According to CHGNet 0.3.0 (machine-learned potential), TiNbO4 (I-4m2) (+2.4% biaxial strain in the (001) plane) has a volume per atom of 12.7 A^3/atom.

According to MACE-MPA-0 (machine-learned potential), YZn5 (P6/mmm, no. 191) has a volume per atom of 17.0 A^3/atom. As measured, it has a volume of 17.00 Å³/atom (diffraction).

At the LDA level, ordered ReS0.5Se0.25Te1.25 (P3m1, no. 156) shows a volume per atom of 21.0 A^3/atom.

According to r2SCAN, monoclinic HfO2 (P21/c) has a volume per atom of 11.4 A^3/atom. Experiment gives it a volume of 11.53 Å³/atom (diffraction).

According to PBEsol, CsCl-type VMn has a volume per atom of 11.4 A^3/atom. When it is measured, the volume is 12.19 Å³/atom (diffraction).

According to PET-OMAD-S (machine-learned potential), ordered W0.75Mo0.25O3 (Pmm2, no. 25) (-1.2% uniaxial deformation along [010]) has a volume per atom of 13.9 A^3/atom.

At the PBE level, vacancy-ordered double perovskite rubidium hexabromoplatinate (Fm-3m, no. 225) shows a volume per atom of 34.5 A^3/atom.

According to PBEsol, In5GaBi6 (P-4m2, no. 115) (-1.5% biaxial strain parallel to (100)) has a volume per atom of 28.1 A^3/atom.

According to PBEsol, Ga7P3Sb4 (R3m, no. 160) (-1% uniaxial deformation along [0001]) has a volume per atom of 24.7 A^3/atom.

According to PBEsol, CaCu2Si2 (I4/mmm, no. 139) (at p = 6 GPa) has a volume per atom of 15.0 A^3/atom. In the lab, CaCu2Si2 (I4/mmm) at ambient pressure shows a volume of 16.32 Å³/atom (diffraction).

According to PBE, LuMn6Pb6 (P6/mmm, no. 191) has a volume per atom of 20.7 A^3/atom.

According to r2SCAN, ZrWSi2 (Pmmm, no. 47) (at p = 9 GPa) has a volume per atom of 15.2 A^3/atom.